First-principles data

As measured, NiF2 (rutile, P42/mnm) has an ordered moment of 1.99 μB (powder, for Ni, neutron diffraction). When trigonal NiF₂ [P-3m1] is calculated with r2SCAN+U+rVV10 (remark: the magnetic order is undecided), the maximum magnetic moment on an individual atom is 1.75 Bohr magnetons, the volume magnetization μ0M is 0.68 T and the min(E_non-FM) − EFM is -0.2 meV per magnetic atom.
When tetragonal PdNa₂H₄ [I4/mmm] is calculated with PBE0, the total magnetic moment per atom is 0.00 μ_B/atom.
We ran r2SCAN on orthorhombic CrYSe₃ [Pnma] and found that its formation energy is -1.47 eV/atom.
We ran r2SCAN on tetragonal CoMnLaSi₂ [I-4m2] and found that its V/N is 17.2 Å³ per atom.
We ran r2SCAN on monoclinic TlOF [C2/c] and found that its formation energy is -1.36 eV/atom.
As measured, ZrOS (P213) has a volume of 15.40 Å³/atom (diffraction). When tetragonal ZrOS [P4/nmm] is calculated with r2SCAN+D4, the V/N is 13.7 Å³ per atom.
When orthorhombic Pt₂ScSi [Cmcm] is calculated with r2SCAN, the theoretical energy gap is 0.00 eV.
Measurements on Fe(OH)3 (phase not stated) find a formation enthalpy of -822.99 kJ/mol (298 K, fresh precipitate). We ran HSE06 on Fe(OH)3 [R-3] and found that its formation energy is -1.30 eV/atom.
When Fe2NiO4 (trevorite, Fd-3m) is measured, the formation enthalpy is -258.1 kcal/mol. When inverse spinel Fe₂NiO₄ [Imma] is calculated with r2SCAN+U, the formation energy is -1.60 eV/atom.
We ran r2SCAN+U on Fe2VO5 [C2/c] and found that its maximum altermagnetic spin splitting is 0.46 eV and its mean altermagnetic spin-splitting energy ⟨ΔE⟩ is 0.163 eV.
When rhombohedral Al₃Au₂PdHf₃ [R3m] (without spin polarization) is calculated with r2SCAN, the formation energy is -0.60 eV/atom.
We ran r2SCAN+U on NaFeO2 [I-42d] and found that its theoretical minimum direct energy gap is 3.62 eV.
When orthorhombic ReCrEuB₆ [Imm2] is calculated with PBE, the bulk elastic modulus is 232 GPa.
When monoclinic Cu₃LiSeS [P2₁] is calculated with HSE06, the theoretical minimum direct energy gap is 1.54 eV.
When triclinic Th₅Y₂O₁₃ [P1] (compare: mixture) is calculated with PBE, the equilibrium volume V0 (GGA-PBE) is 15.15 Å³ per atom and the formation energy (DFT-PBE) is -3.750 eV/atom.
When triclinic FeHAs₂O₇ [P1] is calculated with r2SCAN+U, the theoretical minimum direct energy gap is 3.10 eV.
When cubic NbH₃ [Fm-3m] is calculated with r2SCAN, the formation energy is 0.09 eV/atom.
When orthorhombic GaMn₆TmGe₅ [Cmm2] is calculated with r2SCAN (remark: 4f levels left out), the theoretical energy gap is 0.00 eV.
When tetragonal YNaTe₂ [I4₁/amd] is calculated with r2SCAN+rVV10, the total magnetic moment per atom is 0.00 μ_B/atom.
As measured, BiOI (P4/nmm) has a band gap of 1.76 eV. When orthorhombic BiOI [Cmcm] is calculated with HSE06, the theoretical energy gap is 2.27 eV.
We ran r2SCAN on monoclinic In₂CdMg [C2/m] and found that its ρ is 6.53 g/cm³, its atomization energy per atom is 1.95 eV/atom and its total DOS at the Fermi energy is 0.38 per eV per atom.
We ran r2SCAN+rVV10 on NaHgCl3 [I-4m2] and found that its V/N is 27.2 Å³ per atom.
We ran r2SCANh on trigonal Bi₂BaO₆ [P-31m] and found that its formation energy is -1.46 eV/atom.
When Na2Sr(OH)2S·6H2O [P4mm] is calculated with r2SCAN+rVV10, the ρ is 2.16 g/cm³, the signed distance to the hull of all other phases (positive above) is 40 meV/atom and the atomization energy per atom is 3.68 eV/atom.